Computed values

| Crystal | Space group | Case | Method | Remark | Result | experimental value |
|---|---|---|---|---|---|---|
| Ba2IrO4 | I4/mmm | (100) surface, 8.0 Å film | HSE03 | - | theoretical band gap 0.0 eV | Ba2IrO4 (I4/mmm): band gap = 0.11 eV (film, 295 K, optical absorption edge) |
| SbAt3 | R-3 | - | v2-sregTM | - | reciprocal of the direction-averaged inverse hole effective mass 0.707 m0 | - |
| Mn$_{2}$Hf$_{3}$S$_{8}$ | C2/m, #12 | - | r2SCAN | - | conduction-band effective mass 0.67 m0 | - |
| B2 IrAl | - | Rh$_{Ir}$, 1-in-16 replacement | mBEEF | - | substitution energy -0.4 eV | - |
| Li$_{2}$CaMgCl$_{6}$ | R3, #146 | - | DSH | - | theoretical widest DOS gap near the Fermi level E$_{F}$ 8.976 eV; theoretical energy gap between occupied and unoccupied states 8.976 eV | - |
| BaSr$_{2}$Sc$_{2}$O$_{6}$ | I4/mmm, #139 | (101)-oriented surface, film 12.0 angstroms in thickness | r2SCAN | - | IP 4.5 eV | - |
| Mg$_{6}$ZnAl | C2/m, #12 | Ga$_{Zn}$, 1-in-4 replacement | HSE06 | - | DOS within ~0.4 eV of E$_{F}$ 0.316 states/eV per atom | - |
| Cs$_{2}$TaSBr$_{5}$ | I4mm, #107 | Cl$_{Br}$ (site 2 of 2), 1-in-20 replacement | SCAN | doubtful: it includes the strain energy of another functional's geometry | substitution energy -0.4 eV | - |
| YAgAl$_{2}$ | C2/m, #12 | V$_{Al}$ (q = 0), 36-atom supercell, referenced to the pure elements | r2SCAN | - | formation energy E$_{f}$ 1.8 eV | - |
| Cu$_{2}$GaAlO$_{4}$ | Pmma, #51 | F$_{i}$ (q = 0), 32-atom supercell | SCAN+rVV10 | - | total spin moment m$_{s}$ of the cell 1 μB; maximum atom-resolved spin moment 0.367 μB | - |
| SrGeN2 | P21/c | (001) surface, 13.1 Å film | r2SCAN+SOC | - | electron affinity 1.4 eV | - |
| In$_{3}$GaSb$_{4}$ | Pmm2, #25 | - | r2SCAN | - | theoretical energy gap between occupied and unoccupied states 0.019 eV | - |
| NaGdSe2 | R-3m | (11-20) surface, 8.3 Å film | PBEsol | - | maximum atom-resolved spin moment 6.934 μB | - |
| CdZn$_{6}$Te$_{7}$ | R3m, #160 | - | PBEsol | - | G$_{VRH}$ 22.05 GPa; Young's modulus (Voigt–Reuss–Hill average) 57.46 GPa; elastic stiffness c11 82.09 GPa; elastic stiffness c12 33.17 GPa | - |
| RbEuS$_{2}$ | R-3m, #166 | (11-20)-oriented surface, film 8.3 angstroms in thickness | HISS | doubtful: this k-mesh is coarse for a metal | electron affinity 3.4 eV | - |
| Hf$_{4}$AlP | I422, #97 | (100)-oriented surface, film 16.3 angstroms in thickness | PBEsol | - | DOS within ~0.2 eV of E$_{F}$ 0.544 states/eV per atom | - |
| Cd$_{3}$HgSeTe$_{3}$ | P3m1, #156 | P$_{Te}$ (next to 4 Cd), 1-in-12 replacement | r2SCAN | - | theoretical widest DOS gap near the Fermi level E$_{F}$ 0.388 eV; theoretical energy gap between occupied and unoccupied states 0.000 eV | - |
| Sr$_{4}$In$_{2}$Au$_{6}$Sn$_{7}$Ge | I-42m, #121 | - | HSE06 | - | E$_{form}$ -0.5 eV per atom | - |
| MgTaRh$_{2}$ | I4/mmm, #139 | - | PET-OMAD-S (machine-learned potential) | - | elastic stiffness c44 98.69 GPa; polycrystalline Poisson's ratio ν (Hill average) 0.325; longitudinal wave velocity of the polycrystalline aggregate 5.130 km/s; S-wave velocity of the polycrystalline material 2.611 km/s; Θ$_{D}$ (elastic) 353.3 K | - |
| IrPtSn$_{4}$ | P4/mmm, #123 | - | vdW-DF-cx | doubtful: it includes the strain energy of another functional's geometry | E$_{form}$ -0.4 eV per atom | - |
| SiGe | P6$_{3}$mc, #186 | Mn$_{Si}$ (site 1 of 3), 1-in-18 replacement | PBEsol+SOC | doubtful: the moment doesn't fit the electron count, so bands are partly filled on this k-mesh | total spin moment m$_{s}$ of the cell 3.475 μB; maximum atom-resolved spin moment 3.365 μB; largest magnitude of the atomic orbital moment μ$_{L}$ 0.018 μB | - |
| Tl$_{2}$Cu$_{2}$GeTe$_{4}$ | Fmm2, #42 | (110)-oriented surface, film 8.3 angstroms in thickness | r2SCAN | - | IP 5.1 eV | - |
| MgCd$_{5}$S$_{2}$Se$_{4}$ | R3, #146 | Ga$_{Cd}$ (next to 1 S and 3 Se), 1-in-10 replacement | r2SCAN | - | lattice constant a 7.379 Å; lattice parameter c 20.68 Å; average bond length at the dopant site (4 nearest neighbors) 2.513 Å; lattice volume change on a per-atom basis -0.417 % | - |
| Cu$_{2}$GaAl$_{3}$ | P-4m2, #115 | Au$_{Cu}$, 1-in-8 replacement | PBEsol | - | DOS within ~0.4 eV of E$_{F}$ 0.285 states/eV per atom | - |
| lead(II,IV) oxide | Pbam, #55 | Mg$_{Pb}$ (site 1 of 2), 1-in-12 replacement | r2SCAN | - | substitution energy -1.0 eV | - |
| Bi2MnNiO6 | P21/c | Sb substituting for Bi, 1 in 8 | HSE06 | - | substitution energy 0.2 eV | - |
| LaCN$_{2}$F | Cmcm, #63 | (100)-oriented surface, film 3.8 angstroms in thickness | r2SCAN | - | electron affinity 2.7 eV | - |
| SrAs | P-6m2, #187 | (11-20)-oriented surface, film 12.0 angstroms in thickness | r2SCAN | - | specific surface energy 0.9 J/m² | - |
| CaFeNiSi$_{2}$ | I-4m2, #119 | - | r2SCAN | - | DOS within ~0.2 eV of E$_{F}$ 0.390 states/eV per atom | - |
| MnNi3Ga | - | (110) film, about 8 Å thick (on the ordered crystal's own axes), with Pt for the outermost Ni | HSE06 | doubtful: the cells may differ in a second way, such as a distortion that only some of them made, so their differences needn't come from the stated change | work function 4.4 eV | - |
| W$_{2}$Cr | Cmcm, #63 | - | r2SCAN | - | E$_{form}$ 0.2 eV per atom | - |
| MgZrN$_{2}$ | - | (001) slab, approximately 11 Å in thickness, {11-20}-oriented in the parent hexagonal frame, cadmium in place of the outermost magnesium | LDA | - | electron affinity 2.5 eV | - |